First-principles data

crystal  symmetry  method  remark  isotropic shear modulus [GPa]  polycrystalline elastic modulus E [GPa]  aggregate Poisson's ratio  elastic stiffness coefficient c11 [GPa]  elastic stiffness coefficient c12 [GPa]  elastic stiffness coefficient c13 [GPa]  lab value
CsCl-type TlBr  Pm-3m  PBEsol  -  11.1  29.2  0.320  43.5  18.8  18.8  shear modulus 8.96 GPa (CsCl type, single crystal, 298 K, Hill average of single-crystal constants, ultrasonic pulse), Young's modulus 23 GPa, Poisson's ratio 0.32, C11 37.8 GPa (cubic, single crystal, 293 K), C12 14.8 GPa (single crystal, 293 K, ultrasonic)
NaBrO3  P213  HSEsol  -  19.1  47.7  0.246  59.7  17.1  17.1  shear modulus 16.68 GPa (cubic, single crystal, 298 K, Hill average of single-crystal constants, adiabatic, ultrasonic pulse), Poisson's ratio 0.263 (cubic, single crystal, 300 K, Hill average of single-crystal constants, adiabatic, ultrasonic pulse), C11 54.5 GPa (cubic, single crystal, 298 K), C12 16.28 GPa (single crystal)
monoclinic Cu2GeS3  -  optB88-vdW  -  31.6  82.9  0.310  127  50.4  43.4  -
gray As  -  HSEsol  it relaxed far from the starting structure  14.1  34.3  0.222  123  21.3  8.1  Young's modulus 39.8 GPa, C11 123.6 GPa (295 K, quoted from Pace et al.), C12 30.3 GPa (single crystal, ultrasonic pulse echo), C13 62.3 GPa (295 K, quoted from Pace et al.)